First-principles data

## cubic SrHfIrAl (F-43m, cubic)
PET-OMat-S (machine-learned potential) results
average volume per atom: 19.5 Å3/atom

## trigonal TlAlPAs (P3m1, trigonal)
r2SCAN results
average volume per atom: 25.1 Å3/atom

## cubic VFeCoZn (F-43m, cubic)
r2SCAN results
average volume per atom: 11.4 Å3/atom

## orthorhombic AgPt3Cu2Al2 (Fmmm, orthorhombic)
PET-MAD-S 1.6 (machine-learned potential) results
average volume per atom: 14.1 Å3/atom

## tetragonal Si5C4Ge (I-4m2, tetragonal)
MS-B86bl results
average volume per atom: 12.0 Å3/atom

## cubic ScNbCo4 (F-43m, cubic), biaxial ε_∥ = -1%, (110) plane
PET-OMat-S (machine-learned potential) results
average volume per atom: 12.8 Å3/atom

## α-AgGaO2 (R-3m, rhombohedral)
WC results
average volume per atom: 12.1 Å3/atom
expt.: AgGaO2 (Pna21): volume = 13.59 Å³/atom (293 K, diffraction)

## HfCu5Al (P4/mmm)
LDA results
average volume per atom: 13.7 Å3/atom

## monoclinic Li2MgThTe4 (P2/m, monoclinic)
PET-OMat-S (machine-learned potential) results
average volume per atom: 28.8 Å3/atom

## ZrPt7 (Fm-3m)
GFN1-xTB (tight binding) results
average volume per atom: 18.2 Å3/atom

## tetragonal Sr2CoPdN (P4/mmm, tetragonal)
PBEsol results
average volume per atom: 19.6 Å3/atom

## orthorhombic GaSeS (Pmna, orthorhombic)
PBEsol results
remark: doubtful: it relaxed to a cell whose proportions differ from the given one's by over 8%
average volume per atom: 23.2 Å3/atom

## monoclinic Sn3Si2Ge (Cm, monoclinic)
MACE-MPA-0 (machine-learned potential) results
average volume per atom: 27.7 Å3/atom

## Cs3YNb2O8 (P-3m1)
PBEsol results
average volume per atom: 20.0 Å3/atom

## orthorhombic Ba4SeTe3 (Pmmm, orthorhombic), under 3 GPa
LDA results
average volume per atom: 36.4 Å3/atom

## triclinic MgCo4Te2Se3 (P1, triclinic)
PBEsol results
average volume per atom: 18.3 Å3/atom

## monoclinic Ti2MoTe6 (C2/m, monoclinic)
rVV10 results
average volume per atom: 27.7 Å3/atom

## tetragonal MnPbAl2 (I4/mmm, tetragonal)
HSE06 results
average volume per atom: 20.0 Å3/atom

## tetragonal KLiO (I4/mmm, tetragonal)
r2SCAN results
average volume per atom: 19.7 Å3/atom

## triclinic SnC2N2Te2 (P-1, triclinic)
r²SCAN+rVV10 results
average volume per atom: 24.1 Å3/atom

## tetragonal LaTi2Si2N (I4/mmm, tetragonal)
HISS results
average volume per atom: 17.3 Å3/atom

## cubic MgNbZnNi (F-43m, cubic)
rMS-RPBEl results
average volume per atom: 15.0 Å3/atom

## tetragonal TiTaSi (P4/nmm, tetragonal)
r²SCAN+SOC results
average volume per atom: 16.5 Å3/atom

## orthorhombic MgSnO3 (Cmcm, orthorhombic)
rigid-ion Morse (force field) results
average volume per atom: 11.0 Å3/atom

## cubic Ra2ZnSeO6 (Fm-3m, cubic)
LDA results
average volume per atom: 12.8 Å3/atom

## γ-InSe, -2% uniaxial strain parallel to [1-100]
rVV10 results
average volume per atom: 30.4 Å3/atom

## 1T-SnSe2 (P-3m1), at 2 GPa
r²SCAN+D3(BJ) results
average volume per atom: 24.8 Å3/atom
expt.: SnSe2 (P-3m1) at ambient pressure: volume = 25.74 Å³/atom (diffraction)

## La4Ag3Zn (P4/mmm)
vdW-DF3-opt2 results
average volume per atom: 26.7 Å3/atom

## orthorhombic RbHS (Cmcm, orthorhombic), biaxial ε_∥ = +1%, (001) plane
PBEsol results
average volume per atom: 25.2 Å3/atom

## CdI2-type SiS2, biaxial ε_∥ = -1.5%, (0001) plane
rVV10 results
average volume per atom: 18.2 Å3/atom
expt.: unstrained SiS2 (I-42d): volume = 21.34 Å³/atom (diffraction)

## rhombohedral GaSiP (R3m, rhombohedral)
PBEsol results
average volume per atom: 20.0 Å3/atom

## tetragonal TiIrCu2 (P4/mmm, tetragonal)
rMS-RPBEl results
average volume per atom: 13.2 Å3/atom